Within GGA-PBEsol, rock-salt europium selenide (Fm-3m, #225) is found to have a volume of 26.5 Å³/atom. Measurements on EuSe (Fm-3m) find a volume of 29.66 Å³/atom (diffraction).
terbium nitride (TbN) (Fm-3m, #225) was studied in r2SCAN, at 300 K with vibrations, where its volume equals 15.1 Å³/atom. Experimentally, it has a volume of 15.01 Å³/atom (diffraction).
Within SCAN, β-Ga2Se3 (Cc) is found to have a volume of 25.1 Å³/atom. As measured, Ga2Se3 (Cc) has a volume of 24.56 Å³/atom (diffraction).
CaFe4Sb12 (Im-3) was studied in r2SCAN+D3, where its volume equals 22.4 Å³/atom.
Within vdW-DF-cx, rock-salt NaF (Fm-3m) is found to have a volume of 12.9 Å³/atom. When NaF (Fm-3m) is measured, the volume is 12.49 Å³/atom (341 K, diffraction).
Within BLYP, löllingite-type ruthenium diarsenide is found to have a volume of 18.3 Å³/atom. Experiment gives RuAs2 (Pnnm) a volume of 16.61 Å³/atom (diffraction).
Within r²SCAN, KBOC (K$_3$B$_6$O$_{10}$Cl) (R3m, #160) is found to have a volume of 13.0 Å³/atom. When it is measured, the volume is 12.99 Å³/atom (296 K, diffraction).
Within revPBE+D3, hexagonal rhenium diboride is found to have a volume of 8.9 Å³/atom. In the lab, ReB2 (P63/mmc) shows a volume of 9.08 Å³/atom (diffraction).
Within BEEF-vdW, zinc-blende ZnS is found to have a volume of 20.5 Å³/atom. In experiments on it, the volume is 19.09 Å³/atom (diffraction).
zinc tungstate (ZnWO$_4$) (P2/c, #13) was studied in rVV10, where its volume equals 11.4 Å³/atom. As measured, it has a volume of 11.07 Å³/atom (293 K, diffraction).
Within r2SCAN0, rock-salt lithium iodide is found to have a volume of 27.1 Å³/atom. In the lab, it shows a volume of 27.00 Å³/atom (diffraction).
γ-Ag2WO4 (Fd-3m) was studied in HSEsol, where its volume equals 14.3 Å³/atom.
Na2O (Fm-3m) was studied in BEEF-vdW, where its volume equals 14.8 Å³/atom. When it is measured, the volume is 14.25 Å³/atom (diffraction).
Within PET-OMat (a learned potential that was trained on PBE), at its own relaxed structure and not DFT's, intermetallic Nb$_5$Ga$_3$ (I4/mcm, #140) is found to have a volume of 17.2 Å³/atom. As measured, it has a volume of 16.78 Å³/atom (diffraction).
silicon tetraiodide (SiI$_4$) (Pa-3, #205) was studied in r2SCAN+D3, where its volume equals 42.7 Å³/atom. Experiment gives SiI4 (Pa-3) a volume of 42.98 Å³/atom (diffraction).
Within r2SCAN+rVV10, the cesium cadmium tin selenide Cs$_2$CdSn$_3$Se$_8$ (P2$_1$2$_1$2$_1$, #19) is found to have a volume of 33.4 Å³/atom. In experiments on it, the volume is 33.44 Å³/atom (293 K, diffraction).
sodium β-alumina (NaAl$_{11}$O$_{17}$) was studied in vdW-DF-cx, where its volume equals 10.7 Å³/atom. In the lab, it shows a volume of 10.53 Å³/atom (diffraction).
Within PET-MAD (a learned potential that was trained on r2SCAN), at its own relaxed structure and not DFT's, B2 IrAl (Pm-3m) is found to have a volume of 13.5 Å³/atom.
B1 gadolinium arsenide was studied in HSE, where its volume equals 25.5 Å³/atom. Experiment gives it a volume of 25.08 Å³/atom (diffraction).
Within PBEsol, at 300 K with vibrations, on the crystal relaxed again in that, the lanthanum nickel oxide LaNiO$_2$ (P4/mmm, #123) is found to have a volume of 12.9 Å³/atom.
monoclinic gallium telluride was studied in r2SCAN+D4, where its volume equals 30.7 Å³/atom. Measurements on it find a volume of 29.94 Å³/atom (diffraction).
Within vdW-DF-cx, 1T-vanadium(II) chloride is found to have a volume of 20.4 Å³/atom.
Within r2SCAN+D3, Ni3S4 (Fd-3m) (remark: D3 may have made this false) is found to have a volume of 14.7 Å³/atom. Measurements on Ni3S4 (Fd-3m) find a volume of 15.10 Å³/atom (diffraction).
Within optB86b-vdW, m-zirconia is found to have a volume of 11.8 Å³/atom. Measurements on ZrO2 (P21/c) find a volume of 11.88 Å³/atom (diffraction).